Within PET-OMat-S (machine-learned potential), ordered W0.375Mo0.625N (P3m1) is found to have a ΔH_f of -0.4 eV per atom. TaP (P-6m2) was studied in r2SCAN meta-GGA (remark: without LO-TO splitting), where its maximum zone-center phonon frequency (no LO-TO splitting) equals 366 cm⁻¹. Measurements on TaP (I41md) find a highest zone-centre phonon of 411 cm⁻¹ (single crystal, Raman at room temperature). Within MACE-MPA-0 (machine-learned potential), C15 Laves phase TaV2 (+2% [001] uniaxial strain, lateral dimensions fixed) (remark: without LO-TO splitting) is found to have a maximum zone-center phonon frequency (no LO-TO splitting) of 236 cm⁻¹. ordered Ba0.25Sr0.75F2 (R-3m) ((0001) in-plane biaxial strain of +1%) was studied in PET-MAD-S 1.6+D3(BJ) (machine-learned potential), where its atomic volume equals 17 Å³/atom. Ga2B3P5 (Imm2) (+1.2% uniaxial strain along [001]) was studied in HSE06@PBE, where its calculated energy gap equals 1.0 eV. AuInO3 (C2/c) (-3% equibiaxial strain in (010), other strain components zero) was studied in DFT (PBE) (remark: doubtful), where its electron effective mass m* equals 0.98 m₀. bismuth fluoride (BiF3) (Fm-3m) (initially P-43m) was studied in DFT (PBEsol), where its atomic volume equals 12 Å³/atom. In the lab, BiF3 (Fm-3m) shows a volume of 12.09 Å³/atom (295 K, diffraction). Within PBE+U, Ba2LaMn2O7 (I4/mmm) is found to have an atomic volume of 14 Å³/atom. Mg5ZnO6 (P4/mmm) was studied in PBE+U+D3(BJ), where its bulk modulus K equals 162 GPa. A sheet of NbTe2 was studied in DFT (PBE), where its work function φ equals 5.0 eV. Within rev-vdW-DF2, PbZnNCl (P3m1) (+3% equibiaxial strain in (0001), other strain components zero) is found to have a mean nearest-neighbor separation of 2.145 Å, a smallest first-neighbour distance of chlorine of 2.478 Å and a largest Cl–ligand distance in the first coordination shell of 2.478 Å. Within DFT (PBEsol), ordered Cd0.5Hg0.5Te (P-4m2) ((100) in-plane biaxial strain of -1%) is found to have an atomic volume of 34 Å³/atom. Within DFT (PBE), zinc-blende mercuric telluride (+1.6% strain applied along the [110] axis) is found to have a frequency of the lowest Γ-point optical mode (negative values denote imaginary frequencies) of 94.62 cm⁻¹. Mn2GeO5 (Cmc2_1) was studied in PBE+U, where its calculated gap between occupied and unoccupied bands at the sampled k-points (may overestimate the band gap, reported as 0 below 0.1 eV) equals 0.00 eV. hafnium monoboride (HfB) (Fm-3m) (lattice fixed to that of HfC) was studied in revPBE (remark: without LO-TO splitting), where its maximum zone-center phonon frequency (no LO-TO splitting) equals 533 cm⁻¹. Within MACE-MPA-0 (machine-learned potential), ordered In0.5Al0.5N (R-3m) is found to have an atomic volume of 11 Å³/atom. wurtzite boron monoarsenide was studied in PBE0, where its calculated min. direct gap equals 3.756 eV. In the lab, BAs (zinc blende, F-43m) shows a smallest direct gap of 4.12 eV (300 K, spectroscopic ellipsometry). Within WC, MnZn (Pm-3m) is found to have an electronic density of states near the Fermi level (within about 0.2 eV) of 0.493 states/eV per atom, a mean carrier speed at the Fermi energy of 2.901 10⁵ m/s, a spin polarization near the Fermi level of -43.33 % and a maximum spin magnetic moment on a single atom of 2.878 μB. When Mn0.50Zn0.50 (alloy, β1, CsCl type, Pm-3m) is measured, the ordered moment is 3.4 μB (for Mn, canted, total Mn moment, neutron diffraction). Within DFT (PBE), Sm4Co3Ga16 (P4/mmm) is found to have an atomic volume of 18 Å³/atom. As measured, it has a volume of 17.81 Å³/atom (293 K, diffraction). Ni3AuSi6 (R-3m) was studied in DFT (PBE), where its atomic volume equals 14 Å³/atom. MoCoNi2 (F-43m) was studied in SevenNet-l3i5 (machine-learned potential) (remark: without LO-TO splitting), where its maximum zone-center phonon frequency (no LO-TO splitting) equals 188 cm⁻¹. Within PBE+D4, CsAuAgCl3 (Ama2) is found to have an electron effective mass m* of 0.83 m₀. CuInSe2 (P-4m2) (+2% biaxial strain in the (001) plane, other dimensions held) was studied in HSE06 hybrid DFT (remark: doubtful: the pseudopotential, basis or grid may have caused an error), where its calculated energy gap equals 0.0 eV. When unstrained CuInSe2 (chalcopyrite, I-42d) is measured, the band gap is 1.0 eV (298 K). Ge2Zn3As2O2 (I4/mmm) was studied in revPBE (remark: doubtful: it includes the strain energy of another functional's geometry), where its ΔH_f equals -0.2 eV per atom.